Calculated properties

compound; space group; system; expt.; functional; remark; result
ordered Cd0.5Zn0.5S; P3m1; ε_[1-100] = +1.5%, uniaxial; -; PET-MAD-S 1.6 (machine-learned potential); -; "ΔE vs. the undeformed cell 0.860 meV/atom; longitudinal stress in uniaxial tension (+) or compression (−) 0.869 GPa"
NiRu; P2/m; -; -; PBE; -; "ρ_calc 10.68 g/cm³; average nearest-neighbour interatomic distance 2.544 Å; lattice constant a 4.455 Å; lattice constant b 2.613 Å; unit-cell parameter c 6.402 Å; angle β between the conventional lattice vectors a and c 90.07 degrees"
Al2CuIr; P6_3mc; ε_[1-100] = +2.4%, uniaxial; -; PBEsol; -; "lattice constant a 4.219 Å; unit-cell parameter c 7.695 Å; ρ_calc 8.814 g/cm³; average nearest-neighbour interatomic distance 2.494 Å; shortest center-to-vertex distance in the Cu coordination polyhedron 2.552 Å; maximum first-shell bond length around copper 2.775 Å"
W3Ag; P2/m; -; -; PET-OMAD-S (machine-learned potential); -; softest optical mode frequency at q = 0 (negative if unstable) 41.68 1/cm
PbGa2O4; Cc; -; -; LDA; doubtful: it includes the strain energy of another functional's geometry; E_form -1.83 eV per atom
CrSe2; P63/mmc; -; CrSe2 (1H (trigonal prismatic) monolayer, P63/mmc): band gap 0.75 eV (monolayer, film, nanostructure, scanning tunneling spectroscopy); LDA (VWN); -; calculated bandgap 0.55 eV
Ni9Fe2Mn; P4/mmm; -0.5% (001) biaxial strain; -; MACE-MPA-0 (machine-learned potential); -; atomic volume 11.2 Å³/atom
La2RuAlO6; P4/mmm; at 4 GPa; -; HSE06; doubtful; net magnetic moment μ 0.10 μ_B/atom